Computed values

Compound & Symmetry & System & Method & Remark & Result & lab value \\
\hline
lanarkite-type dilead molybdate & - & - & DFT (PBEsol) & - & lattice constant a 14.13 Å; lattice constant b 5.778 Å; lattice constant c 7.297 Å; density 7.151 g/cm³; mean distance to the nearest neighbour 1.971 Å; β of the conventional cell 113.0 ° & a = 14.222, b = 5.785, c = 7.326 Å (single crystal, single-crystal X-ray diffraction, on the paper's own axes), density = 7.1 g/cm³ (single crystal) \\
magnesium hafnate (MgHfO$_{3}$) & R3m & - & r2SCAN meta-GGA & - & calculated smallest direct gap 3.267 eV & - \\
Zr$_{2}$PtAg & P4/mmm & at the lattice parameters of Zr$_{2}$PtCu & DFT (PBEsol) & - & mean distance to the nearest neighbour 2.818 Å; mean distance from the Ag site to its 8 nearest neighbours 2.862 Å & - \\
LiCu & R$\bar{3}$m & - & PET-MAD-S 1.6 (machine-learned potential) & - & volume 12.1 Å³/atom & - \\
SrBaHfZrO$_{6}$ & P4/mmm & - & r2SCAN meta-GGA & - & calculated band gap 3.89 eV & - \\
KMgH3 & Pm-3m & - & HSEsol & - & calculated smallest direct gap 5.841 eV & - \\
IrNiGeSi & Pm & -2.25% (001) biaxial strain & DFT (PBEsol) & - & volume 13.4 Å³/atom & - \\
La$_{2}$ScAlO$_{6}$ & P4/mmm & P = 3 GPa & SevenNet-0 (machine-learned potential) & - & volume 12.1 Å³/atom & - \\
CdPSe3 & - & sheet, +4% biaxial strain in its plane & DFT (PBEsol) & without LO-TO splitting & highest zone-center phonon frequency 466 cm-1 & - \\
In$_{2}$GaAlO$_{6}$ & Cm & - & r2SCAN meta-GGA & doubtful: two programs disagree under PBEsol & hole mass (harmonic mean over directions) 2.368 m_e & - \\
ordered AlP$_{0.5}$As$_{0.5}$ & R3m & - & rSCAN & - & formation energy -0.70 eV/atom & - \\
rock-salt vanadium monoxide & - & -1.5% (110) biaxial strain & DFT (PBEsol) & - & calculated band gap 0.00 eV & - \\
KLaHf$_{2}$O$_{6}$ & Pmm2 & - & r2SCAN meta-GGA & - & calculated smallest direct gap 4.364 eV & - \\
HfCrC$_{2}$ & R$\bar{3}$m & - & DFT (PBE) & - & calculated band gap 0.00 eV & - \\
hexagonal VScSe₂Te₂ & P6̄m2 & - & DFT-LDA & - & net magnetic moment 0.10 μB/atom & - \\
CaCu5-type LaNi5 & P6/mmm & - & DFT (PBE) & - & volume 14.4 Å³/atom & volume = 14.42 Å³/atom (diffraction) \\
SnGeSi2O8 & C2 & +1.5% biaxial strain in the (001) plane & DFT (PBE) & - & volume 16.7 Å³/atom & - \\
Li$_{2}$TaNbO$_{6}$ & C2 & uniaxially strained by +2% along [010] & PBE0@PBE & - & calculated band gap 6.46 eV & - \\
CoPd & Pm$\bar{3}$m & - & SevenNet-l3i5 (machine-learned potential) & - & formation energy 0.15 eV/atom & - \\
rock-salt VC & Fm-3m & -1.6% biaxial strain in the (001) plane & DFT (PBEsol) & - & lowest optical phonon at the zone centre (negative if imaginary) 545.8 cm⁻¹ & - \\
sodalite-type tetracalcium trialuminate & - & -3% (001) biaxial strain & DFT (PBE) & - & energy relative to the unstrained cell 11.22 meV/atom; mean in-plane stress, positive in tension -3.891 GPa & - \\
Sr2PbTiO6 & P4mm & - & DFT (PBEsol) & - & hole mass (harmonic mean over directions) 1.513 m_e & - \\
Li2La2V3O10 & I4/mmm & - & PBE+U & - & volume 11.8 Å³/atom & - \\
h-magnesium oxide & - & - & SevenNet-l3i5 (machine-learned potential) & - & formation energy -2.66 eV/atom & MgO (rock salt, Fm-3m): formation enthalpy = -146 kcal/mol \\
Ge$_{2}$Si & Fm$\bar{3}$m & - & DFT (PBE) & - & volume 20.0 Å³/atom & - \\
ordered Ta$_{0.25}$Nb$_{0.75}$P & C2 & - & r2SCAN meta-GGA & - & formation energy -1.08 eV/atom & - \\
Sc$_{2}$BiAlO$_{6}$ & R3 & - & MACE-MPA-0+D3(BJ) (machine-learned potential) & without LO-TO splitting & highest zone-center phonon frequency 675 cm-1 & - \\
CrNbTe$_{4}$ & - & 2D sheet, in-plane strain: +1%, biaxial & DFT (PBE) & - & mean distance to the nearest neighbour 2.739 Å; height between the outermost atoms 3.554 Å; shortest distance from Cr to its first shell of neighbours 2.727 Å; longest distance from Cr to its first shell of neighbours 2.728 Å & - \\
Cd3B2Sn3C2 & P-6m2 & +1.6% biaxial strain in the (0001) plane & DFT (PBE) & - & lattice constant a 3.932 Å; lattice constant c 13.96 Å; density 6.562 g/cm³; mean distance to the nearest neighbour 2.348 Å; shortest distance from C to its first shell of neighbours 2.270 Å; longest distance from C to its first shell of neighbours 2.474 Å & - \\
SrTaO$_{2}$Se & P4/mmm & - & DFT (PBEsol) & - & calculated band gap 0.00 eV & - \\
MoFeNi & P3m1 & - & DFT (PBEsol) & - & volume 12.5 Å³/atom & - \\
manganese monosilicide (MnSi) & P6$_{3}$/mmc & NiAs-type before relaxation & DFT-LDA & - & formation energy -0.43 eV/atom & MnSi (P213): formation enthalpy = -58.8 kJ/mol (298 K) \\